DFT results

r2SCAN+D3(BJ) predicts that HfZrCl8 (P2) (-0.75% biaxial strain in the (001) plane) (remark: doubtful) has a direction-averaged hole mass m_h (harmonic mean) of 1.894 m₀.
DFT (PBEsol) predicts that ordered Ga0.5Al0.5N (No. 187) has a theoretical minimum vertical band gap of 1.867 eV.
HSE06@PBE gives ordered MoS0.25Se1.75 (No. 6) (uniaxial strain ε = +2.4% along [100]) a theoretical band gap E_g of 1.10 eV.
PET-OMat-S+D3(BJ) (machine-learned potential) predicts that ordered InP0.25As0.75 (No. 160) has a formation energy of -0.17 eV/atom.
PBE+U predicts that Y2Mn3Sb3O14 (No. 12) has a net magnetization of 0.18 Bohr magnetons per atom.
DFT (PBEsol) predicts that Pt2Ge (P63/mmc) (at 3 GPa) has a cell parameter a of 4.193 Å, a c-axis lattice parameter of 5.912 Å, a ρ of 17.07 g cm⁻³, a mean NN distance of 2.559 Å, a distance from germanium to the closest atom in its first coordination shell of 2.421 Å and a maximum distance from Ge to its first-shell neighbors of 2.421 Å.
MACE-MPA-0 (machine-learned potential) gives A-type Y2O3 (P-3m1) (+3% biaxial strain in the (11-20) plane) an atomic volume of 14.3 A^3/atom. Measurements on unstrained Y2O3 (Ia-3) find a volume of 15.07 Å³/atom (298 K, diffraction).
DFT (PBEsol) gives CuGaW2O8 (No. 3) a lowest zone-center optical phonon frequency (negative if imaginary) of 95.18 cm^-1.
PET-OMat-S (machine-learned potential) predicts that In3PAsSb (No. 44) has a Voigt–Reuss–Hill shear modulus of 22.74 GPa, a polycrystalline Young's modulus (Hill) of 58.60 GPa, a Poisson's ratio (Hill) of 0.289, an empirically estimated Vickers hardness of 3.433 GPa, a longitudinal sound velocity v_l (polycrystalline) of 3.854 km s⁻¹ and a polycrystalline transverse sound velocity of 2.101 km s⁻¹.
PBE+D3 predicts that ordered In0.5Ga0.5Sb (No. 156) ((0001)-plane biaxial strain: +2%, cell clamped out of plane) has a theoretical band gap E_g of 0.00 eV. In experiments on unstrained In0.5Ga0.5Sb (alloy, F-43m), the band gap is 0.43 eV.
DFT (PBEsol) predicts that VNb3N4 (No. 166) (P = 15 GPa) has a cell parameter a of 3.006 Å, a c-axis lattice parameter of 29.43 Å, a ρ of 8.344 g cm⁻³, a mean NN distance of 2.112 Å, a distance from niobium to the closest atom in its first coordination shell of 2.148 Å and a maximum distance from Nb to its first-shell neighbors of 2.154 Å.
PET-OMat-S (machine-learned potential) predicts that Cs2Zn3ZrF12 (No. 166) has a lowest zone-center optical phonon frequency (negative if imaginary) of 28.21 cm^-1.
DFT (PBEsol) gives SnSi5Ge6 (No. 156) a formation energy of 0.06 eV/atom.
EAM (force field) predicts that W3Ag (P2/m) (-1% uniaxial strain along [010]) has a strain energy of 1.613 meV per atom and an axial stress under uniaxial loading (tensile positive) of -3.059 GPa.
DFT (PBEsol) predicts that KScSn2O6 (No. 123) (using the KYSn2O6 cell parameters) has a theoretical band gap E_g of 1.28 eV.
GW (G0W0@PBEsol) predicts that Al3GaP2As2 (No. 42) has a theoretical band gap E_g of 1.88 eV.
PET-OMat-S (machine-learned potential) predicts that NbMoReWS8 (Pmm2) (remark: doubtful: it includes the strain energy of another functional's geometry) has a formation energy of -0.76 eV/atom.
r2SCAN+rVV10 gives CdI2-type iron(II) bromide (No. 164) (+2% axial strain along [11-20] at fixed cross-section) a net magnetization of 1.33 Bohr magnetons per atom. Experimentally, unstrained FeBr2 (P-3m1) has a saturation moment per atom of 1.416 μB (in a saturating field, 4.2 K, magnetization above the metamagnetic transition at 3.15 T).
DFT (PBE) predicts that AlB2-type titanium diboride (No. 191) has an atomic volume of 8.5 A^3/atom. Measurements on it find a volume of 8.55 Å³/atom (diffraction).
LAK predicts that ScAlO3 (scandium aluminate) (No. 74) (using the LuAlO3 cell parameters) has a theoretical minimum vertical band gap of 3.857 eV.
DFT (PBE) predicts that a sheet of InSbSTe2 (remark: doubtful) has an EA of 5.27 eV.
DFT (PBE) predicts that La2YAlO6 (No. 156) (using the La2YScO6 cell parameters) has a theoretical minimum vertical band gap of 2.689 eV.
DFT (r2SCAN) predicts that ordered Ga0.75In0.25N (No. 12) (using the Sc3InN4 cell parameters) has a theoretical minimum vertical band gap of 0.787 eV. In the lab, Ga0.75In0.25N (alloy, wurtzite, P63mc) shows a band gap of 2.71 eV (film, spectroscopic ellipsometry).
DFT (PBEsol) gives CsLaO2 (No. 194) an atomic volume of 20.5 A^3/atom.